* Cs3CdPb2F9 (space group P-3m1): r2SCAN ΔEf -2.73 eV per atom
* BaSi2 (space group I41/amd), (110) surface, 6.6 Å film: PBE electron work function 3.04 eV
* NbGaC2 (space group P-3m1), (11-20) surface, 7.0 Å film: PBEsol electron work function 4.32 eV
* Bi2S3 (space group #166), freestanding sheet, 3 layers: rev-vdW-DF2 cleavage energy Ecl 0.30 J m⁻²
* wurtzite BP: HSEsol computed electronic band gap 1.47 eV; vs expt.: BP (F-43m): band gap 2.0 eV (298 K)
* Ti3Ta3Al2C4 (space group #156), vanadium-for-titanium substitution (site 1 of 3), 11.1% V: PBEsol electronic DOS in a window of about ±0.4 eV centered on the Fermi energy 0.372 states/eV per atom
* Ge2SiC (space group #160), manganese-for-silicon substitution, 1 in 7: LDA lattice parameter a 3.436 Å, c 18.07 Å, avg. dopant–NN distance 1.888 Å, volumetric strain based on volume per atom -2.966 %
* MgGe2Br6 (space group #164): HSE06@PBE computed maximum gap around the Fermi energy 3.129 eV, computed gap between the highest occupied and lowest unoccupied levels 3.129 eV
* Zn2InAl3O8 (space group #1), neutral aluminum-site vacancy (site 3 of 3), 28-atom cell, from the pure elements: MACE-MPA-0 (machine-learned potential) formation energy 11.16 eV
* AlB2-type TaB2, under +0.75% of biaxial strain in the (0001) plane: PBE lattice parameter a 3.121 Å, c 3.313 Å; vs expt.: unstrained TaB2 (AlB2 type, P6/mmm): a = 3.098, c = 3.241 Å
* CdSb(010) surface (space group #61), 4.1 Å film: r2SCAN (remark: doubtful: it includes the strain energy of another functional's geometry) surface energy per unit area 0.32 J m⁻²
* Si3GeSn2 (space group #44), cobalt-for-silicon substitution (next to 4 Sn), 1 in 15: RPBE (remark: doubtful: the moment doesn't fit the electron count, so bands are partly filled on this k-mesh) net spin magnetic moment per cell 0.750 μ_B, maximum atom-resolved spin moment 0.710 μ_B
* SnSi4C3Ge2 (space group #156), neutral germanium-site vacancy (3-fold site), 30-atom cell, from the pure elements: r2SCAN formation energy -0.30 eV
* ordered TiSi0.5Ge0.5 (space group #187), neutral interstitial carbon, 36-atom cell, from the pure elements: PBEsol formation energy 0.00 eV
* Na3AsS4 (space group #114): PBE+D3 average volume per atom 21.9 A^3/atom
* HfSiC2 (space group #156), aluminum-for-silicon substitution (site 3 of 3), 1 in 9: PBE (remark: doubtful: it includes the strain energy of another functional's geometry) ΔE_sub 0.99 eV
* 3R-NbS2: PBE+D3(BJ) lattice parameter a 3.299 Å, c 17.64 Å, volumetric mass density 4.704 g cm⁻³, average nearest-neighbor distance ⟨dNN⟩ 2.465 Å, average layer spacing d_avg 5.881 Å; vs expt.: a = 3.33, c = 17.91 Å (rhombohedral), density 4.4 g/cm³ (rhombohedral, 298 K)
* HfZrNbGeO8 (space group #6): revPBE (remark: doubtful: it includes the strain energy of another functional's geometry) ΔEf -2.46 eV per atom
* MoSTe (space group R3m): LDA reciprocal of the direction-averaged inverse hole effective mass 0.853 m₀
* ordered GeS0.5Te0.5 (space group #6): PBEsol lattice parameter a 4.176 Å, lattice parameter b 3.964 Å, c 5.820 Å
* InAlO3(11-20) surface (space group #161), 5.2 Å film: PBE+D3 conduction band minimum below the vacuum level 4.71 eV
* GaN(11-20) surface (space group #166), 4.7 Å film: LDA computed electronic band gap 0.00 eV; vs expt.: bulk GaN (wurtzite, P63mc): band gap 3.4 eV (optical)
* chalcopyrite GaP0.5As0.5: LDA ΔEf -0.35 eV per atom
* MnFePdPt5 (space group Amm2): MACE-MPA-0 (machine-learned potential) ΔEf -0.28 eV per atom